Au1 Ca1 Cu2 O12 Tc4 (Immm, #71)
functional: r2SCAN+U
modulus of rigidity (G): 90 GPa
elastic modulus (E): 238 GPa

CdSb4S4 (P-3m1)
functional: r2SCAN+D4
calculated E_gap: 0.0 eV

Al1 Mn1 Si1 (P4/nmm, #129), no spin
functional: r2SCAN meta-GGA
mean atomic volume: 12 Å³ per atom

Ir1 Li2 Se5 Te1 (P-1, #2)
functional: HSE06 hybrid DFT
ΔE_f: -0.6 eV/atom

InGe3N3 (P21/m)
functional: r2SCAN meta-GGA
ΔE_f: 0.0 eV/atom

Ga2 O1 Sc6 (Fm-3m, #225)
functional: DFT (PBEsol)
compression modulus: 87 GPa

Ir2Si3 (P-4c2)
functional: r2SCAN meta-GGA
mean atomic volume: 14 Å³ per atom

cobalt oxyhydroxide (Pbcn, #60), no spin
functional: r2SCAN+rVV10
ΔE_f: -1.3 eV/atom

magnesium iron hydride (Fm-3m, #225)
functional: r2SCAN meta-GGA
mean atomic volume: 7 Å³ per atom
experimental value: volume 7.38 Å³/atom (diffraction)

ErZrSbO5 (P-1)
functional: r2SCAN meta-GGA
mean atomic volume: 14 Å³ per atom

boron carbide (Cmc2_1, #36)
functional: diffusion Monte Carlo on cohesion (with LDA's fixed nodes)
diffusion Monte Carlo cohesive energy: 6.46 eV/atom
experimental value: B4C (R-3m): cohesive energy 3020 kJ/mol

Se5 Sn3 (Pm, #6)
functional: r2SCAN+rVV10
magnetic moment per atom: 0.0 Bohr magnetons per atom